Calculated properties

Formula	Symmetry	System	expt.	Theory	Remark	Result
AuMn	Pm-3m	neutral Mn vacancy (V_Mn), 32-atom cell	-	GGA-PBEsol	-	density of states within about 0.4 eV of the Fermi level 0.584 states/eV per atom; spin polarisation near the Fermi level -1.02 %; net spin moment of the cell 3.992 μB; largest spin moment on one atom 3.905 μB
RbZnBr3 (10-10) surface	P6_3/mmc	6.4 Å film	-	GGA-PBEsol	-	ionization energy 5.61 eV
Ga2TeSe	P3m1	neutral Te vacancy (V_Te) (site 2 of 2), 32-atom cell, from the pure elements	-	DFT-LDA	doubtful: it includes the strain energy of another functional's geometry	formation energy 2.42 eV
ZnCdHg2S4	P-42m	-	-	r²SCAN	-	highest zone-centre vibration of the computed cell 297.1 cm⁻¹; energy of mixing from CdHg3S4 and Zn3CdS4 in the P-43m structure 4.994 meV/atom
SnCdSeTe	R3m	In substituting for Sn, 1 in 7	-	DFT-LDA	doubtful: it includes the strain energy of another functional's geometry	substitution energy -0.17 eV
MgCdZn2O4 (010) surface	Amm2	3.9 Å film	-	r²SCAN	-	mean distance to the nearest neighbour 1.942 Å; distance between the film's outermost nuclei 2.811 Å; shortest distance between two atoms 1.915 Å
CaZn2As2	P-3m1	-	volume = 21.03 Å³/atom (diffraction)	revPBE+D3(BJ)	-	volume 20.2 Å³/atom
WMoSi4	C2/m	(100) surface, 3.9 Å film	-	GGA-PBEsol	-	mean distance to the nearest neighbour 2.490 Å; distance between the film's outermost nuclei 2.450 Å; shortest distance between two atoms 2.450 Å
Sb2O2BrI	P4mm	two-dimensional crystal, 1 layer	-	RPBE+D3	doubtful	ionization energy 6.68 eV
Ca4Si6BC	R3	-	-	WC	-	calculated band gap 0.00 eV
SnGeO4 (100) surface	P-42_1m	4.6 Å film	-	optB88-vdW	-	electron affinity 5.96 eV
AuCuSb	Pmm2	-	-	PET-OMat-S (machine-learned potential)	-	formation energy 0.02 eV/atom